First-principles data

At the r2SCAN+rVV10 level, W3VSe5S3 [R3m] shows a bulk modulus K of 54 GPa. At the r2SCAN+rVV10 level, the (112) surface of Cs2InSe2I [I-4m2] shows a specific surface energy of 0.3 J m⁻². According to derived from Boltzmann transport at a constant relaxation time (r2SCAN's bands fitted to HSE06's, with spin-orbit coupling), and from Boltzmann transport with scattering in proportion to the density of states (r2SCAN's bands fitted to HSE06's, with spin-orbit coupling), BiCuTeSe [R3m] (temperature: 300, bands: hse06) has a S (undoped, T = 300 K, consensus of the CRTA and DOS scattering models) of -108 μV/K. According to r2SCAN+U, CrCaP2O7 [P21/c] has a ρ of 3.20 g/cm3 and a decomposition energy (negative if stable) of 53 meV per atom. According to r²SCAN, HgSiF6 [R-3] has a bulk modulus K of 32 GPa. According to HSE06, Sc2CuAgTe4 [P3m1] has an average volume per atom of 28 Å³/atom. At the r²SCAN level, cubic pyrochlore Re2Cd2O7 shows a formation enthalpy of -1.5 eV per atom. At the r2SCAN+rVV10 level, Ir6Rh4Ag2Sb8Te7Se9 [P3] shows a shear modulus G of 67 GPa and a tensile modulus of 170 GPa. According to r²SCAN, Zn2Zr [P63/mmc] has a total magnetic moment per atom of 0.4 Bohr magnetons per atom. Experiment gives Zn2Zr (Fd-3m) a saturation moment per atom of 0.05667 μB (quoted from earlier work). At the r²SCAN level, MoRe4B3 [Cmcm] shows a formation enthalpy of -0.3 eV per atom. According to r²SCAN, YI3 [R-3c] has an average volume per atom of 42 Å³/atom. As measured, YI3 (R-3) has a volume of 42.23 Å³/atom (293 K, diffraction). At the r2SCANh level, MoAlInO6 [Pbcn] shows a total magnetic moment per atom of 0.0 Bohr magnetons per atom. At the r2SCAN+rVV10 level, BiHgSrNa [P4/nmm] shows an average volume per atom of 30 Å³/atom. According to r²SCAN, Th4Ca2P5 [I4/mmm] has a total magnetic moment per atom of 0.0 Bohr magnetons per atom. According to r2SCAN+rVV10, Mg3Te2I2 [P-3m1] has a total magnetic moment per atom of 0.0 Bohr magnetons per atom. At the PBEsol level, La2Ca2Li12Te3 [P4/nmm] shows a shear modulus G of 13 GPa and a tensile modulus of 34 GPa. At the r2SCAN+rVV10 level, Hf(CN2)2 [Pnnm] shows an average volume per atom of 15 Å³/atom. According to r²SCAN, BeAl2GeAs4 [I-42m] has a formation enthalpy of -0.4 eV per atom. According to r2SCAN+D4, the Mo2Si3As3SeS3 (10-12) surface [P-6] (remark: may be polar) has a specific surface energy of 0.9 J m⁻². At the r²SCAN level, SnMg2O4 [Pbam] shows a formation enthalpy of -2.5 eV per atom. According to HSE06, MgCN2 [I-42d] has a total magnetic moment per atom of 0.0 Bohr magnetons per atom. According to r²SCAN, MgOsSe4 [Pna21] has a bulk modulus K of 95 GPa. At the r2SCAN+rVV10 level, PbLuMn2Te8 [Amm2] shows a total magnetic moment per atom of 0.0 Bohr magnetons per atom. At the r²SCAN level, CsCuS2 [Cmcm] shows a total magnetic moment per atom of 0.0 Bohr magnetons per atom.